First-principles data

Calculations on HfIn (space group R-3m) with r²SCAN yield a formation energy of -0.1 eV per atom. With G0W0@r²SCAN, before the exciton, we obtain for InScTe₃ (space group R3m, No. 160) a computed band gap by G0W0, before the exciton of 1.52 eV. With r²SCAN, we obtain for AlPd (space group P2₁3, No. 198) a phonon-limited resistivity at 300 K along the best direction in r2SCAN, with any correction for spin-orbit coupling of 13.36 μΩ cm. Calculations on Sm2(CN2)3 (space group C2/m) (temperature: 300) with Boltzmann equation in PET-OMat, on a structure that the potential relaxed and DFT didn't yield a mean lattice thermal conductivity at 300 K by the Boltzmann equation in a learned potential of 6.37 W/(m K), a lattice thermal conductivity in its best direction at 300 K by the Boltzmann equation in a learned potential of 8.62 W/(m K), a lattice thermal conductivity in its worst direction at 300 K by the Boltzmann equation in a learned potential of 4.94 W/(m K), a ratio of the best direction's lattice thermal conductivity to the worst's at 300 K by the Boltzmann equation in a learned potential of 1.74, a mean lattice thermal conductivity with one isotope of each element at 300 K by the Boltzmann equation in a learned potential of 6.49 W/(m K) and a mean width of the phonons, as a share of their frequency, at 300 K by the Boltzmann equation in a learned potential of 2.68 %. With r²SCAN, we obtain for Ba3Cd5 (space group P63/mmc) a volume of 34 Å³ per atom. With r²SCAN, we obtain for Ca5CuPb3 (space group P63/mcm) a density of 5.54 g/cm³, an energy above competing phases of 87 meV/atom, a cohesive energy of 3.07 eV/atom and a states at Fermi level of 0.41 per eV per atom. With r²SCAN, we obtain for PtLi₂O₂ (space group Immm, No. 71) a bulk modulus of 103 GPa. With HSE06, we obtain for chalcopyrite cadmium germanium diarsenide (temperature: 300) (remark: k-mesh untested) a lattice thermal conductivity in its best direction at 300 K by the Boltzmann equation in HSE06 of 8.01 W/(m K), a mean lattice thermal conductivity with one isotope of each element at 300 K by the Boltzmann equation in HSE06 of 8.02 W/(m K), a lattice thermal conductivity along a at 300 K by the Boltzmann equation in HSE06 of 7.88 W/(m K), a lattice thermal conductivity along b at 300 K by the Boltzmann equation in HSE06 of 7.88 W/(m K) and a lattice thermal conductivity along c at 300 K by the Boltzmann equation in HSE06 of 8.01 W/(m K). Experiment gives CdGeAs2 (I-42d) a thermal conductivity of 4.18 W/(m K) (single crystal, in the basal plane) and a thermal conductivity of 8.32 W/(m K) (300 K). With r²SCAN, we obtain for Al₄ZnSr₃ (space group Pmmn, No. 59) a phonon-limited resistivity at 300 K along the best direction in r2SCAN, with any correction for spin-orbit coupling of 22.05 μΩ cm. Calculations on In₂CuY (space group I4/mmm, No. 139) with GGA-PBEsol yield a bulk modulus of 75 GPa. Calculations on potassium metaperiodate (space group I4₁/a, No. 88) with HSE06, of the electrons alone, at long wavelengths yield a birefringence of 0.022 and a refractive index of 1.566. Experimentally, KIO4 (I41/a) has a refractive index of 1.6205 (tetragonal, at 589 nm). With r²SCAN, we obtain for the (105) surface of ScTi2N2 (space group Immm) a surface energy of 1.8 J/m². Calculations on Sr3Zr2O7 (space group I4/mmm) with r²SCAN yield a density of 5.16 g/cm³, an energy above competing phases of 37 meV/atom and a cohesive energy of 6.51 eV/atom. Calculations on Mo3Cr2MnB4 (space group Amm2) with r²SCAN yield a bulk modulus of 272 GPa. With HSE06, we obtain for CaY2Ge4O12 (space group Cmme) a computed band gap of 5.2 eV. With HSE06, we obtain for Ga₂Ca₃N₄ (space group I4₁/acd, No. 142) a net magnetic moment of 0.0 μB per atom.